Formula, Symmetry, Case, observed, Functional, Remark, Result
YP, Fm-3m, -, "density = 4.388 g/cm³ (X-ray), a = 5.661 Å (X-ray diffraction)", GGA-PBEsol, -, ρ_calc 4.527 g/cc; mean nearest-neighbour distance 2.801 Å; length of lattice vector a 5.603 Å; average distance from the P site to its 6 nearest neighbors 2.801 Å
TiMo, Pm-3m, -, -, EAM (force field), without LO-TO splitting, ω_max(Γ) 247 cm-1
KAu5, P6/mmm, -, -, GGA-PBEsol, doubtful, average DOS within approximately ±0.2 eV of the Fermi level 0.238 states/eV per atom
spinel Co3O4, -, -4.5% biaxial strain in the (001) plane, "unstrained Co3O4 (Fd-3m): volume = 9.43 Å³/atom (301 K, diffraction)", GGA-PBE, -, volume 9 Å³ per atom
ordered InGa0.5Al0.5S3, Cm, -, -, GGA-PBEsol, -, ρ_calc 4.136 g/cc; mean nearest-neighbour distance 2.380 Å; length of lattice vector a 15.62 Å; lattice constant b 3.761 Å; cell parameter along the c axis 7.219 Å; β (conventional cell) 100.9 degrees
TiMo6, Fmmm, "-2.4% biaxial strain in the (010) plane, other dimensions held", -, GGA-PBEsol, -, average DOS within approximately ±0.2 eV of the Fermi level 0.675 states/eV per atom; average in-plane stress (tensile positive) -15.35 GPa
CdZn11, Pmm2, -, -, GGA-PBE, -, length of lattice vector a 2.794 Å; lattice constant b 13.90 Å; cell parameter along the c axis 4.838 Å; ρ_calc 7.346 g/cc; mean nearest-neighbour distance 2.752 Å; min. Cd–1NN distance 2.791 Å
HfVO4, P-421m, +1% biaxial strain in the (001) plane, -, GGA-PBEsol, -, strain along the (001) plane normal -0.646 %
GeBiGa3Te7, P3m1, -, -, rVV10, -, enthalpy of formation -0.1 eV per atom
SrHCl, P63/mmc, -, -, GGA-PBEsol, -, bulk modulus B 38 GPa
trigonal Se, -, -, bulk modulus = 9 GPa, PBE+D3, -, bulk modulus B 20 GPa
Mg3Sb2, P-3m1, -, -, vdW-DF-C09, -, lowest optical-branch frequency at the BZ center (negative for an imaginary mode) 78.56 cm-1
ordered VGe0.5Si1.5, C2, -, -, PET-OMat-S (machine-learned potential), -, enthalpy of formation -0.4 eV per atom
ordered AlTe0.5Se0.25S0.25, P3m1, +3% biaxial strain in the (0001) plane, -, r2SCAN+D4, -, strain energy 15.41 meV per atom; average in-plane stress (tensile positive) 2.886 GPa
Ni3Fe, R-3m, -1.2% uniaxial strain along [0001], "unstrained Fe0.25Ni0.75 (Pm-3m): ordered moment = 3.1 μB (single crystal, for Fe, 300 K, atomically ordered, neutron scattering)", GGA-PBEsol, -, average DOS within approximately ±0.2 eV of the Fermi level 1.183 states/eV per atom; avg. Fermi velocity v_F 2.761 10⁵ m/s; spin polarization near the Fermi level -68.22 %; maximum spin magnetic moment on a single atom 2.467 Bohr magnetons; strain energy 2.015 meV per atom; tension-positive uniaxial stress -4.795 GPa
InSbTe3, P-1, -, -, vdW-DF-cx, -, volume 31 Å³ per atom
AuI, P42/ncm, -, -, GLLB-SC, -, CBM effective mass 0.49 m0
LaCu4Al8, I4/mmm, -, -, r²SCAN, -, ρ_calc 5.030 g/cc; mean nearest-neighbour distance 2.634 Å; length of lattice vector a 8.857 Å; cell parameter along the c axis 5.125 Å; average distance from the La site to its 20 nearest neighbors 3.268 Å
ordered W0.5Mo0.5N, Pmc21, -2.4% biaxial strain in the (010) plane, -, rSCAN, -, volume 10 Å³ per atom
ZrTaCSi, R3m, at 4 GPa, -, PET-OMAD-S (machine-learned potential), -, volume 14 Å³ per atom
C14 HfAl2, P63/mmc, +3% biaxial strain in the (0001) plane, -, GGA-PBEsol, "doubtful: the average over energy may be far from the value at the Fermi level itself, and can even change the other way", average DOS within approximately ±0.4 eV of the Fermi level 0.414 states/eV per atom
Hf5Ti3N8, C2/m, -, -, AM05, -, computed band gap 0.0 eV
Pb3C2Ge, P3m1, -, -, r²SCAN, -, average DOS within approximately ±0.4 eV of the Fermi level 0.206 states/eV per atom
CsKPtF6, F-43m, +2% uniaxial strain along [111], -, B3LYP, -, computed band gap 5.1 eV
Ba3PtCrO6, C2/c, -, -, PBE+U, -, net spin moment 0.0 μB per atom
Ag6ZnSn, Pmm2, at 2.5 GPa, -, PET-MAD-S 1.6 (machine-learned potential), -, volume 17 Å³ per atom
GeSiCSn, P3m1, -, -, PET-OMat-S (machine-learned potential), doubtful: it includes the strain energy of another functional's geometry, enthalpy of formation 0.5 eV per atom
ordered CdS0.5Se0.5, P-6m2, -1.2% biaxial strain in the (0001) plane, -, GGA-PBEsol, -, volume 21 Å³ per atom
ordered Ge0.5Si0.5O2, C2221, "+1% biaxial strain in the (010) plane, other dimensions held", -, MACE-MPA-0 (machine-learned potential), -, lowest optical-branch frequency at the BZ center (negative for an imaginary mode) 42.15 cm-1
PbO, -, "isolated sheet, on the lattice of SnO", -, GGA-PBEsol, -, ionisation energy 5.1 eV
AlB3N2P2, Pmm2, -, -, r2SCAN+rVV10, -, CBM effective mass 0.48 m0
ZnNiTe2, P-3m1, -, -, SevenNet-0 (machine-learned potential), without LO-TO splitting, ω_max(Γ) 176 cm-1